Cu2AlGaO4 in P-3m1 by PBEsol -> a-axis length 2.911 Å, c-axis lattice parameter 11.37 Å, D_calc 5.727 g/cm³, mean nearest-neighbour distance 1.875 Å
Ru3Pt in Imm2 by PBEsol+SOC (remark: doubtful: it includes the strain energy of another functional's geometry) -> E_f 0.06 eV/atom
2H-YCuO2, at 3 GPa by LDA (remark: doubtful) -> harmonic average of the effective mass of holes over crystal directions 1.886 m_0
BaCd2PAs in P4mm, keeping the BaCa2PAs lattice by PET-OMat-S+D3(BJ) (machine-learned potential) -> K0 15 GPa
MoAsI in R3m, +1% uniaxial strain along [1-100] by PBE+D3(BJ) -> volume 21.4 Å3/atom
Hg5S2Se2Te in I-4m2 by PET-OMat-S (machine-learned potential) -> single-crystal elastic constant C44 21.03 GPa, VRH Poisson's ratio 0.350, longitudinal wave velocity of the polycrystalline aggregate 2.864 km/s, polycrystalline shear wave velocity 1.377 km/s, Debye temperature from elastic constants 147.8 K
Ti3Mo3C4Si2 in P3m1, (0001)-plane biaxial strain: +0.8% by PBEsol -> out-of-plane strain normal to (0001) -0.778 %
CaMg2Bi2 in P-3m1 by WC -> lowest q = 0 optical phonon frequency ν_opt (minus sign if imaginary) 60.26 cm⁻¹
Li2TaVO6 in R3 by PBE -> calculated smallest direct gap 2.550 eV
MoReTe4 in P-6m2, at 0.5 GPa by rVV10 -> volume 26.5 Å3/atom
SrZrO3 in Imma by PBE -> total energy with respect to the Pm-3m structure -41.73 meV per atom
ZrAs in Fm-3m by PBEsol -> single-crystal elastic constant C44 36.51 GPa
MoCoAl4 in R-3m by TPSS -> DOS within ~0.2 eV of EF 0.554 states/eV per atom
CuLaC2O6 in R-3 by GW (G0W0@PBE) -> calculated Eg 2.93 eV
AlB2-type TaB2 by PET-MAD-S 1.6 (machine-learned potential) -> single-crystal elastic constant C44 252.3 GPa, VRH Poisson's ratio 0.184, longitudinal wave velocity of the polycrystalline aggregate 6.487 km/s, polycrystalline shear wave velocity 4.036 km/s, Debye temperature from elastic constants 633.8 K [measured: Debye temperature = 452 K (calorimetric, low temperature, acoustic modes only convention, low-temperature heat capacity)]
Zn2InAl3 in Fmm2 by PBEsol -> DOS within ~0.2 eV of EF 0.382 states/eV per atom
zinc-blende ZnS in F-43m, sheared by +2.4% between the [001] and [110] axes by PET-MAD-S 1.6+D3(BJ) (machine-learned potential) -> strain energy Es 1.619 meV per atom, shear stress τ 1.141 GPa
MgZn3O4 in P3m1, +1.6% biaxial strain in the (0001) plane by PET-OMat-S (machine-learned potential) -> volume 12.6 Å3/atom
RuAgCu in P3m1 by PW91 -> DOS within ~0.2 eV of EF 0.927 states/eV per atom
ZnSnPbCl6 in P312 by PBEsol -> D_calc 4.287 g/cm³, mean nearest-neighbour distance 2.553 Å, a-axis length 6.790 Å, c-axis lattice parameter 5.860 Å, Zn-site bond length averaged over the 6 nearest neighbours 2.469 Å
Sr2HfSnO6 in P4/mmm, P4mm starting geometry by MACE-MPA-0 (machine-learned potential) -> total energy with respect to the P4/mmm structure 0.00 meV per atom
LiCuNiO2 in Pnma by r2SCAN -> magnetic moment 0.40 μ_B/atom
tetragonal SrHfO3 in I4/mcm, +1.5% uniaxial strain along [100] by PBE -> c-axis lattice parameter 8.304 Å, D_calc 7.445 g/cm³, mean nearest-neighbour distance 2.197 Å, shortest Sr–neighbor distance in the first coordination shell 2.646 Å, distance from strontium to the furthest atom in its first coordination sphere 2.933 Å, average lateral strain -0.344 % [measured: unstrained SrHfO3 (perovskite): density = 7.74 g/cm³ (from unit-cell volume)]
AgCuAl3 in Cm by LDA -> DOS within ~0.2 eV of EF 0.304 states/eV per atom
monoclinic CuF2, -1.5% [001] uniaxial strain by PBE (remark: not the ground state; doubtful) -> DOS within ~0.2 eV of EF 0.230 states/eV per atom, spin polarization near the Fermi level -43.03 %, largest atomic spin magnetic moment 0.720 μB, strain energy Es 0.711 meV per atom, uniaxial stress (+ tensile, − compressive) -1.128 GPa [measured: CuF2 (P21/c): ordered moment = 0.75 μB (for Cu, at 1.9 K, by neutron diffraction, on a powder)]
WVS4 in P-3m1, +1% biaxial strain in the (0001) plane by PBE+D3(BJ) -> DOS within ~0.4 eV of EF 0.273 states/eV per atom, spin polarization near the Fermi level -21.39 %, largest atomic spin magnetic moment 0.735 μB, strain energy Es 2.562 meV per atom, mean biaxial stress (tension positive) 2.584 GPa
fluorite-type PtGa2 by PBE -> DOS within ~0.2 eV of EF 0.425 states/eV per atom, average electron speed at the Fermi level 9.738 10⁵ m/s, Hill-averaged shear modulus GH 21.67 GPa, Hill-averaged Young's modulus 61.00 GPa, single-crystal elastic constant C11 130.2 GPa, single-crystal elastic constant C12 99.42 GPa
3C-SiC in F-43m, (001)-plane biaxial strain: +0.5% by SCAN -> strain energy Es 0.883 meV per atom, mean biaxial stress (tension positive) 2.277 GPa
ZrTa3Si4 in Pm, at 2 GPa by SevenNet-0 (machine-learned potential) -> volume 15.7 Å3/atom
LaTiAl2O6 in I-42m, at 1.5 GPa by HSEsol -> magnetic moment 0.10 μ_B/atom
HCdOF in P63mc by HSE06@PBE -> calculated smallest direct gap 3.819 eV
HfZr2TiSe8 in R3m by PBEsol -> DOS within ~0.4 eV of EF 0.430 states/eV per atom